First-principles data

We ran r²SCAN+rVV10 on the (011) surface of CsKSe2 [Pmmn] (remark: about 0.4 eV more on a face of like energy) and found that its semilocal electron affinity is 2.15 eV and its semilocal ionisation energy is 3.57 eV.
When the Nb2O5 (001) surface [P21212, no. 18] (on: cation) is calculated with r2SCAN meta-GGA, the adsorption energy of H2O on a metal or metalloid ion is -0.99 eV, the adsorption energy of NH3 on a metal or metalloid ion is -1.19 eV and the adsorption energy of H2O on a metal or metalloid ion less that of NH3 is 0.20 eV.
We ran r²SCAN+rVV10 on Be3ReO3N2H [Pm] and found that its density is 6.28 g/cm³, its energy above competing phases is 22 meV/atom and its cohesive energy is 5.92 eV/atom.
We ran r2SCAN meta-GGA on ZnBeO2 [Pmc21, no. 26] and found that its density-of-states mass of the electrons is 0.38 mₑ, its density-of-states mass of the holes is 2.38 mₑ, its electrons' least distance to the next band, among the states near their edge is 3.62 eV, its electron mass in the lightest direction is 0.37 mₑ, its electron mass in the heaviest direction is 0.41 mₑ and its distance from the electrons' edge to the other spin's is 0.00 eV.
We ran r²SCAN+rVV10 on CsSn7Se14 [P-3, no. 147] and found that its formation energy is -0.5 eV per atom.
When HfZn16 [Cmcm, no. 63] is calculated with r2SCAN meta-GGA, the density is 8.08 g/cm³, the energy above competing phases is 6 meV/atom, the cohesive energy is 1.83 eV/atom and the states at Fermi level is 0.22 per eV per atom.
When the CdGa2SiAs4 (103) surface [I-42m, no. 121] is calculated with r²SCAN+rVV10, the surface energy is 0.9 J/m².
When Ca7Ti8TcO24 [Pm, no. 6] is calculated with HSE06 hybrid DFT, the calculated band gap is 1.9 eV.
When Lu5Ge3 [P63/mcm, no. 193] is calculated with r2SCAN meta-GGA, the volume is 23 Å³ per atom.
We ran r2SCAN meta-GGA on BAsO4 [C2221] and found that its energy above competing phases is 19 meV/atom.
We ran r2SCAN meta-GGA on CrVO4-type InPO4 [Cmcm, no. 63] and found that its net magnetic moment is 0.0 μB per atom.
We ran HSE06 hybrid DFT on YBiTeO6 [P212121] and found that its calculated band gap is 4.4 eV.
We ran r²SCAN+rVV10 on 3C-SiC and found that its density is 3.23 g/cm³, its energy above competing phases is -324 meV/atom and its cohesive energy is 6.59 eV/atom. In the lab, it shows a density of 3.2 g/cm³ (3C, 300 K) and a cohesive energy of 6.34 eV per atom (β (cubic)).
We ran DFT (PBEsol) on CaNi4Al [Cmmm, no. 65] and found that its volume is 14 Å³ per atom.
When Ge3Nb14N12 [P-6m2, no. 187] is calculated with DFT (PBEsol), the volume is 12 Å³ per atom.
We ran r²SCAN+rVV10 on Bi3In2O2F11 [Pnma, no. 62] and found that its bulk modulus is 78 GPa.
When PbHf7Zr8O32 [I-42m, no. 121] is calculated with r2SCAN meta-GGA, the net magnetic moment is 0.0 μB per atom.
We ran r2SCAN meta-GGA on the Li4Zn3S5 (001) surface [I-4m2, no. 119] and found that its ionization potential is 6.1 eV.
When natroxalate (Na2C2O4) is calculated with HSE06 hybrid DFT, the calculated least direct gap is 5.14 eV.
When CuBS2 [P41212] is calculated with r²SCAN+rVV10, the bulk modulus is 115 GPa.
When the Sr2HgBi (111) surface [P4/mmm, no. 123] is calculated with r²SCAN+rVV10, the surface energy is 0.7 J/m².
When LaTa3W2MoS12 [P3, no. 143] is calculated with r²SCAN+rVV10, the formation energy is -1.3 eV per atom.
We ran r2SCAN meta-GGA on the Hf2W3Ru (21-31) surface [R-3m, no. 166] and found that its surface energy is 3.1 J/m².
When SrTa2O6 [Pnma] is calculated with HSE06 hybrid DFT, the calculated band gap is 4.8 eV. When SrTa2O6 (Pnma) is measured, the band gap is 4.4 eV (powder, diffuse-reflection absorption spectroscopy).
We ran r²SCAN+rVV10 on the Li2HgSn2F12 (100) surface [Cmm2, no. 35] and found that its ionization potential is 9.7 eV.
We ran DFT-LDA on TaGe2 [Pnma] and found that its density is 11.13 g/cm³, its energy above competing phases is 80 meV/atom and its states at Fermi level is 0.45 per eV per atom. When TaGe2 (CrSi2 type, P6222) is measured, the density is 11.392 g/cm³ (X-ray density).
We ran r²SCAN+rVV10, without spin-orbit coupling, over all directions on anorpiment (As2S3) [P-1, no. 2] and found that its mean electron effective mass is 0.94 electron masses.
When Ti3O5 [C2/m] is calculated with HSE06 hybrid DFT, the net magnetic moment is 0.0 μB per atom.
We ran HSE06 with spin-orbit coupling on ordered SrTe0.4S0.6 [R-3m, no. 166] and found that its band gap with spin-orbit coupling in HSE06 is 1.75 eV, its spin splitting at the valence edge in HSE06 is 0.000 meV, its linear coefficient of the valence edge's spin splitting in HSE06 is 0.00 eV Å, its share of Rashba's pattern in the valence edge's spins in HSE06 is 0.00 %, its spin splitting at the conduction edge in HSE06 is 0.000 meV and its linear coefficient of the conduction edge's spin splitting in HSE06 is 0.00 eV Å.
When wakefieldite (YVO4) is calculated with r2SCAN meta-GGA, the bulk modulus is 139 GPa. When it is measured, the bulk modulus is 130 GPa (powder, high-pressure X-ray diffraction in nitrogen).
We ran r2SCAN meta-GGA on the CuAl3PN5 (101) surface [C2221, no. 20] and found that its ionization potential is 4.5 eV.
We ran r²SCAN+rVV10 on Co2Ni5Ga4Sb4 [R3m, no. 160] and found that its calculated band gap is 0.0 eV.